DFT results

Ag (metallic silver) (space group #225) (+1.5% (111) biaxial strain) was studied in r²SCAN, where its product of resistivity and electron mean free path in the ab plane equals 8.699 10⁻¹⁶ Ω m², its out-of-plane (c-axis) ρλ product equals 8.421 10⁻¹⁶ Ω m², its E_strain equals 3.615 meV atom⁻¹ and its mean in-plane stress σ∥ (positive = tensile) equals 2.362 GPa. Within r²SCAN, YPt2Li (space group I4/mmm) (on the lattice of YPt2Cu) is found to have a product of resistivity and electron mean free path in the ab plane of 10.68 10⁻¹⁶ Ω m² and an out-of-plane (c-axis) ρλ product of 11.59 10⁻¹⁶ Ω m². Within PBEsol, MoCuNi2 (space group #139) is found to have a product of resistivity and electron mean free path in the ab plane of 8.666 10⁻¹⁶ Ω m², an out-of-plane (c-axis) ρλ product of 11.14 10⁻¹⁶ Ω m², a Poisson's ratio (Voigt–Reuss–Hill average) of 0.363, a longitudinal wave velocity of the polycrystalline aggregate of 5.856 km/s, a polycrystalline shear wave velocity of 2.717 km/s and a Debye temperature (elastic) of 400.8 K. Within r2SCAN+SOC, Zn (zinc metal) (space group #166) is found to have a product of resistivity and electron mean free path in the ab plane of 9.284 10⁻¹⁶ Ω m² and an out-of-plane (c-axis) ρλ product of 8.382 10⁻¹⁶ Ω m². Within PBEsol, SrMgGa2 (space group R3m) is found to have a product of resistivity and electron mean free path in the ab plane of 23.47 10⁻¹⁶ Ω m², an out-of-plane (c-axis) ρλ product of 15.32 10⁻¹⁶ Ω m², a Poisson's ratio (Voigt–Reuss–Hill average) of 0.259, a longitudinal wave velocity of the polycrystalline aggregate of 3.935 km/s, a polycrystalline shear wave velocity of 2.243 km/s and a Debye temperature (elastic) of 252.5 K. ScTe (scandium monotelluride) (space group #187) was studied in r²SCAN, where its product of resistivity and electron mean free path in the ab plane equals 11.86 10⁻¹⁶ Ω m², its out-of-plane (c-axis) ρλ product equals 13.68 10⁻¹⁶ Ω m² and its total energy with respect to the NiAs structure type equals 106.7 meV atom⁻¹. ScHfZnCd (space group #99) (fixed ScHfZnIn cell) was studied in r²SCAN, where its product of resistivity and electron mean free path in the ab plane equals 17.05 10⁻¹⁶ Ω m² and its out-of-plane (c-axis) ρλ product equals 15.46 10⁻¹⁶ Ω m². Within BEEF-vdW, AuNi2In (space group #119) is found to have a product of resistivity and electron mean free path in the ab plane of 12.88 10⁻¹⁶ Ω m² and an out-of-plane (c-axis) ρλ product of 7.307 10⁻¹⁶ Ω m². AgYPd2 (space group P4/mmm) was studied in r²SCAN, where its product of resistivity and electron mean free path in the ab plane equals 16.52 10⁻¹⁶ Ω m² and its out-of-plane (c-axis) ρλ product equals 18.67 10⁻¹⁶ Ω m². TiPdS2 (space group #187) was studied in r²SCAN, where its product of resistivity and electron mean free path in the ab plane equals 17.18 10⁻¹⁶ Ω m² and its out-of-plane (c-axis) ρλ product equals 12.61 10⁻¹⁶ Ω m². YTi2 (space group #166) was studied in PBEsol, where its product of resistivity and electron mean free path in the ab plane equals 9.620 10⁻¹⁶ Ω m², its out-of-plane (c-axis) ρλ product equals 17.17 10⁻¹⁶ Ω m², its Poisson's ratio (Voigt–Reuss–Hill average) equals 0.332, its longitudinal wave velocity of the polycrystalline aggregate equals 4.766 km/s, its polycrystalline shear wave velocity equals 2.391 km/s and its Debye temperature (elastic) equals 290.8 K. SrMgIn2Al (space group I-4m2) was studied in PBEsol, where its product of resistivity and electron mean free path in the ab plane equals 18.64 10⁻¹⁶ Ω m², its out-of-plane (c-axis) ρλ product equals 46.55 10⁻¹⁶ Ω m², its Poisson's ratio (Voigt–Reuss–Hill average) equals 0.239, its longitudinal wave velocity of the polycrystalline aggregate equals 4.187 km/s, its polycrystalline shear wave velocity equals 2.452 km/s and its Debye temperature (elastic) equals 274.5 K. VNb4 (space group #166) was studied in PBEsol, where its product of resistivity and electron mean free path in the ab plane equals 4.798 10⁻¹⁶ Ω m², its out-of-plane (c-axis) ρλ product equals 4.449 10⁻¹⁶ Ω m², its Poisson's ratio (Voigt–Reuss–Hill average) equals 0.425, its longitudinal wave velocity of the polycrystalline aggregate equals 5.119 km/s, its polycrystalline shear wave velocity equals 1.844 km/s and its Debye temperature (elastic) equals 244.1 K. In experiments on V0.2Nb0.8 (alloy, Im-3m), the Debye temperature is 275 K (calorimetric, low-temperature specific heat). Within PBEsol, AuAl (space group #194) is found to have a product of resistivity and electron mean free path in the ab plane of 8.928 10⁻¹⁶ Ω m² and an out-of-plane (c-axis) ρλ product of 10.33 10⁻¹⁶ Ω m². α-calcium metal (ε = +3% along [111], all other strain components zero) was studied in PBEsol, where its product of resistivity and electron mean free path in the ab plane equals 11.42 10⁻¹⁶ Ω m², its out-of-plane (c-axis) ρλ product equals 13.46 10⁻¹⁶ Ω m², its E_strain equals 4.172 meV atom⁻¹ and its uniaxial stress (tension positive) equals 1.108 GPa. Within PBEsol, Y3PdZn2 (space group #123) is found to have a product of resistivity and electron mean free path in the ab plane of 13.26 10⁻¹⁶ Ω m², an out-of-plane (c-axis) ρλ product of 26.31 10⁻¹⁶ Ω m², a Poisson's ratio (Voigt–Reuss–Hill average) of 0.289, a longitudinal wave velocity of the polycrystalline aggregate of 4.405 km/s, a polycrystalline shear wave velocity of 2.398 km/s and a Debye temperature (elastic) of 286.9 K. HfZrCdAg (space group #99) was studied in r²SCAN, where its product of resistivity and electron mean free path in the ab plane equals 19.12 10⁻¹⁶ Ω m² and its out-of-plane (c-axis) ρλ product equals 19.26 10⁻¹⁶ Ω m². Within PBEsol, SrCu2Al3 (space group #191) is found to have a product of resistivity and electron mean free path in the ab plane of 14.69 10⁻¹⁶ Ω m², an out-of-plane (c-axis) ρλ product of 14.92 10⁻¹⁶ Ω m², a Poisson's ratio (Voigt–Reuss–Hill average) of 0.215, a longitudinal wave velocity of the polycrystalline aggregate of 5.890 km/s, a polycrystalline shear wave velocity of 3.550 km/s and a Debye temperature (elastic) of 449.1 K. Within PBEsol, Sr4PtAu (space group P4/mmm) is found to have a product of resistivity and electron mean free path in the ab plane of 23.08 10⁻¹⁶ Ω m², a Poisson's ratio (Voigt–Reuss–Hill average) of 0.364, a longitudinal wave velocity of the polycrystalline aggregate of 2.692 km/s, a polycrystalline shear wave velocity of 1.246 km/s and a Debye temperature (elastic) of 129.3 K. Rh2PtGa (space group P4/mmm) (on the lattice of Rh2PtSn) was studied in PBEsol, where its product of resistivity and electron mean free path in the ab plane equals 8.658 10⁻¹⁶ Ω m² and its out-of-plane (c-axis) ρλ product equals 7.454 10⁻¹⁶ Ω m². NiCo2SiGe (space group P-6m2) was studied in PBEsol, where its product of resistivity and electron mean free path in the ab plane equals 9.524 10⁻¹⁶ Ω m², its out-of-plane (c-axis) ρλ product equals 15.95 10⁻¹⁶ Ω m², its Poisson's ratio (Voigt–Reuss–Hill average) equals 0.325, its longitudinal wave velocity of the polycrystalline aggregate equals 6.373 km/s, its polycrystalline shear wave velocity equals 3.245 km/s and its Debye temperature (elastic) equals 473.7 K. SrRuIrSi2 (space group #119) was studied in PBEsol, where its product of resistivity and electron mean free path in the ab plane equals 19.85 10⁻¹⁶ Ω m², its out-of-plane (c-axis) ρλ product equals 11.45 10⁻¹⁶ Ω m², its Poisson's ratio (Voigt–Reuss–Hill average) equals 0.207, its longitudinal wave velocity of the polycrystalline aggregate equals 5.150 km/s, its polycrystalline shear wave velocity equals 3.130 km/s and its Debye temperature (elastic) equals 396.0 K. Within r²SCAN, TiZrCu (space group #107) is found to have a product of resistivity and electron mean free path in the ab plane of 15.32 10⁻¹⁶ Ω m² and an out-of-plane (c-axis) ρλ product of 25.92 10⁻¹⁶ Ω m². MgAuZn2 (space group #123) was studied in r²SCAN, where its product of resistivity and electron mean free path in the ab plane equals 8.004 10⁻¹⁶ Ω m² and its out-of-plane (c-axis) ρλ product equals 8.545 10⁻¹⁶ Ω m².